Calculated properties

TiWMoNi [F-43m] by DFT-PBE → density of states within about 0.2 eV of the Fermi level 1.283 states/eV per atom, mean Fermi velocity 2.583 10⁵ m/s
AlB2-type ZrB2 by PBE+SOC → density of states within about 0.2 eV of the Fermi level 0.106 states/eV per atom
TiWRuC [P-6m2], on the lattice of TiWAlC by LAK → density of states within about 0.2 eV of the Fermi level 0.513 states/eV per atom
MgAu [Pm-3m], cell parameters taken from MgPd by DFT-PBE → density of states within about 0.2 eV of the Fermi level 0.255 states/eV per atom, mean Fermi velocity 13.19 10⁵ m/s
B2 CoAl by DFT (LDA) → density of states within about 0.2 eV of the Fermi level 0.389 states/eV per atom, mean Fermi velocity 3.068 10⁵ m/s
LuNi2Ge2 [I4/mmm] by DFT (r2SCAN) → density of states within about 0.2 eV of the Fermi level 0.604 states/eV per atom
HfCd3 [I4/mmm] by DFT (r2SCAN) → density of states within about 0.2 eV of the Fermi level 0.635 states/eV per atom, mean Fermi velocity 4.865 10⁵ m/s, Drude plasma energy (mean over directions) 4.845 eV, Drude plasma energy (in the basal plane) 4.708 eV, Drude plasma energy (along c) 5.107 eV, resistivity times mean free path, ρλ (mean over directions) 12.15 10⁻¹⁶ Ω m²
TaWNb2 [Fm-3m], cell parameters taken from TaWMo2 by DFT-PBEsol → density of states within about 0.2 eV of the Fermi level 0.922 states/eV per atom, mean Fermi velocity 6.835 10⁵ m/s, Drude plasma energy (mean over directions) 9.321 eV, resistivity times mean free path, ρλ (mean over directions) 4.634 10⁻¹⁶ Ω m²
WTaC2 [Pmm2] by DFT-PBE → density of states within about 0.2 eV of the Fermi level 0.608 states/eV per atom, mean Fermi velocity 3.660 10⁵ m/s
AlB2-type LuB2 [P6/mmm] by WC → density of states within about 0.2 eV of the Fermi level 0.287 states/eV per atom, mean Fermi velocity 6.940 10⁵ m/s
CuAl [P-6m2] by DFT-PBEsol → density of states within about 0.2 eV of the Fermi level 0.232 states/eV per atom, mean Fermi velocity 8.346 10⁵ m/s, shear modulus (Hill average) 52.74 GPa, Young's modulus (Hill average) 138.3 GPa, elastic constant C11 175.7 GPa, elastic constant C12 87.73 GPa; vs measured: CuAl (body-centred orthorhombic): Young's modulus = 138 GPa
hcp Cd, at 2 GPa by MS2 → density of states within about 0.2 eV of the Fermi level 0.217 states/eV per atom, mean Fermi velocity 14.20 10⁵ m/s
Pd [Fm-3m] by DFT-PBEsol → density of states within about 0.2 eV of the Fermi level 2.138 states/eV per atom, mean Fermi velocity 2.968 10⁵ m/s, Drude plasma energy (mean over directions) 7.462 eV, resistivity times mean free path, ρλ (mean over directions) 4.066 10⁻¹⁶ Ω m²; vs measured: plasma energy = 5.67 eV (from infrared Drude fit, optical)
LaRh2Si2 [I4/mmm] by DFT (r2SCAN) → density of states within about 0.2 eV of the Fermi level 0.476 states/eV per atom, Drude plasma energy (mean over directions) 4.099 eV, Drude plasma energy (in the basal plane) 3.449 eV, Drude plasma energy (along c) 5.159 eV, resistivity times mean free path, ρλ (mean over directions) 15.51 10⁻¹⁶ Ω m², resistivity times mean free path, ρλ (in the basal plane) 19.51 10⁻¹⁶ Ω m²
HfZrTiN3 [I4mm] by r2SCAN+SOC → density of states within about 0.2 eV of the Fermi level 0.334 states/eV per atom
NbWSi4 [Cmmm] by DFT (r2SCAN) → density of states within about 0.2 eV of the Fermi level 0.239 states/eV per atom, shear modulus (Hill average) 173.5 GPa, Young's modulus (Hill average) 406.4 GPa, Drude plasma energy (mean over directions) 4.304 eV, resistivity times mean free path, ρλ (mean over directions) 17.63 10⁻¹⁶ Ω m², Poisson's ratio (Hill average) 0.171
δ-WN [P-6m2] by DFT (r2SCAN) → density of states within about 0.2 eV of the Fermi level 0.499 states/eV per atom, mean Fermi velocity 7.250 10⁵ m/s, Drude plasma energy (mean over directions) 8.515 eV, Drude plasma energy (in the basal plane) 8.376 eV, Drude plasma energy (along c) 8.788 eV, resistivity times mean free path, ρλ (mean over directions) 5.243 10⁻¹⁶ Ω m²
Cu3Sb [Fm-3m] by DFT-PBE → density of states within about 0.2 eV of the Fermi level 0.331 states/eV per atom, mean Fermi velocity 6.498 10⁵ m/s
Au [Fm-3m], at 4 GPa by DFT (r2SCAN) → density of states within about 0.2 eV of the Fermi level 0.266 states/eV per atom, mean Fermi velocity 14.32 10⁵ m/s, Drude plasma energy (mean over directions) 9.250 eV, resistivity times mean free path, ρλ (mean over directions) 8.377 10⁻¹⁶ Ω m²; vs measured: Au (Fm-3m) at ambient pressure: plasma energy = 8.45 eV (Drude fit to optical data)
Ti2NbCN2 [I4mm] by DFT-PBE → density of states within about 0.2 eV of the Fermi level 0.317 states/eV per atom
MoSi3C4 [P3m1] by PW91 → density of states within about 0.2 eV of the Fermi level 0.172 states/eV per atom
ordered Nb0.25Ta0.75 [P4/mmm] by WC → density of states within about 0.2 eV of the Fermi level 1.398 states/eV per atom, mean Fermi velocity 5.190 10⁵ m/s
hexagonal TaB2 by DFT (r2SCAN) → density of states within about 0.2 eV of the Fermi level 0.320 states/eV per atom, mean Fermi velocity 9.096 10⁵ m/s, Drude plasma energy (mean over directions) 9.356 eV, Drude plasma energy (in the basal plane) 9.228 eV, Drude plasma energy (along c) 9.607 eV, resistivity times mean free path, ρλ (mean over directions) 5.707 10⁻¹⁶ Ω m²
gamma-TiAl [P4/mmm], at 2 GPa by DFT-PBEsol → density of states within about 0.2 eV of the Fermi level 0.908 states/eV per atom, mean Fermi velocity 3.685 10⁵ m/s, shear modulus (Hill average) 73.14 GPa, Young's modulus (Hill average) 184.3 GPa, elastic constant C11 215.2 GPa, elastic constant C12 72.12 GPa; vs measured: TiAl (γ, P4/mmm) at ambient pressure: shear modulus = 75.7 GPa (298 K), Young's modulus = 175 GPa
ScPt2Ga [Fm-3m] by vdW-DF-C09 → density of states within about 0.2 eV of the Fermi level 0.441 states/eV per atom, mean Fermi velocity 7.140 10⁵ m/s
hcp Mg, biaxially strained by +3% in the (0001) plane, cell otherwise fixed by DFT-PBE → density of states within about 0.2 eV of the Fermi level 0.450 states/eV per atom, mean Fermi velocity 9.317 10⁵ m/s, Drude plasma energy (mean over directions) 7.640 eV, Drude plasma energy (in the basal plane) 7.539 eV, Drude plasma energy (along c) 7.839 eV, resistivity times mean free path, ρλ (mean over directions) 9.718 10⁻¹⁶ Ω m²
B2 ScAu by WC → density of states within about 0.2 eV of the Fermi level 0.768 states/eV per atom, mean Fermi velocity 5.156 10⁵ m/s
RhAl [P6_3/mmc] by DFT (r2SCAN) → density of states within about 0.2 eV of the Fermi level 0.646 states/eV per atom, mean Fermi velocity 5.257 10⁵ m/s
B1 HfC by DFT-PBE → density of states within about 0.2 eV of the Fermi level 0.141 states/eV per atom, shear modulus (Hill average) 185.1 GPa, Young's modulus (Hill average) 442.1 GPa, elastic constant C11 514.6 GPa, elastic constant C12 104.2 GPa, elastic constant C44 172.8 GPa; vs measured: shear modulus = 195 GPa (room-temperature experiment of Brown et al. 1966), Young's modulus = 464 GPa, C11 = 500 GPa, C12 = 114 GPa (B1 NaCl, 298 K), C44 = 180 GPa
Ag3Sn [Pm-3m] by DFT (r2SCAN) → density of states within about 0.2 eV of the Fermi level 0.301 states/eV per atom, mean Fermi velocity 11.88 10⁵ m/s
TiWAlC [P6_3mc] by DFT-PBE → density of states within about 0.2 eV of the Fermi level 0.438 states/eV per atom
Hf2WCN2 [P3m1], cell parameters taken from Nb2WCN2 by DFT-PBE → density of states within about 0.2 eV of the Fermi level 0.466 states/eV per atom